When KBH<sub>4</sub> (potassium borohydride) (P6<sub>3</sub>mc) is calculated with HSE06, the computed min. direct gap is 7.44 eV. When MgB<sub>2</sub>H<sub>6</sub> (R-3) is calculated with HSE06, the computed min. direct gap is 5.94 eV. We ran HSE06 on chalcopyrite magnesium silicon arsenide and found that its computed min. direct gap is 1.78 eV. Measurements on MgSiAs2 (I-42d) find a band gap of 1.83 eV. When MoO<sub>2</sub>(TeO<sub>3</sub>) (P2<sub>1</sub>) is calculated with HSE06, the computed min. direct gap is 3.79 eV. When tetragonal SnHgNa2Te4 (I-4, tetragonal) is calculated with HSE06, the computed min. direct gap is 1.65 eV. When ordered PbI<sub>0.5</sub>BrCl<sub>0.5</sub> (Pmc2<sub>1</sub>) is calculated with HSE06, the computed min. direct gap is 3.70 eV. When BiAlTeO<sub>6</sub> (P6<sub>3</sub>22) is calculated with HSE06, the computed min. direct gap is 4.34 eV, the computed band-gap energy (incl. SOC) is 3.50 eV, the density is 6.81 g/cm^3 and the energy above the lowest-energy combination of other phases is 15 meV per atom. We ran HSE06 on Na<sub>2</sub>ZrTeO<sub>6</sub> (R-3) and found that its computed min. direct gap is 4.73 eV and its computed band-gap energy (incl. SOC) is 4.62 eV. When ZrBr2 (P63/mmc) is calculated with r²SCAN+rVV10, the computed min. direct gap is 1.47 eV. We ran HSE06 on AgAlS2 (P-4m2) and found that its computed min. direct gap is 2.74 eV. When AgAlS2 (chalcopyrite, I-42d) is measured, the band gap is 3.13 eV. When TiNF (titanium nitride fluoride) (Pmmn) is calculated with HSE06, the computed min. direct gap is 1.71 eV. We ran HSE06 on RbH (rubidium hydride) (Pm-3m) and found that its computed min. direct gap is 4.30 eV. Measurements on RbH (Fm-3m) find a band gap of 4.91 eV (powder, optical transmission). When LiAuF<sub>4</sub> (lithium tetrafluoroaurate) (C2/m) is calculated with HSE06, the computed min. direct gap is 4.27 eV and the computed band-gap energy (incl. SOC) is 4.14 eV. When K<sub>2</sub>NaPO<sub>4</sub> (I-42m) is calculated with HSE06, the computed min. direct gap is 5.84 eV. When Sr2ZnN2 (I4/mmm) is calculated with HSE06, the computed min. direct gap is 1.69 eV and the computed band-gap energy (incl. SOC) is 1.65 eV. When LaBiO4 (C2/c) is calculated with HSE06, the computed min. direct gap is 2.62 eV.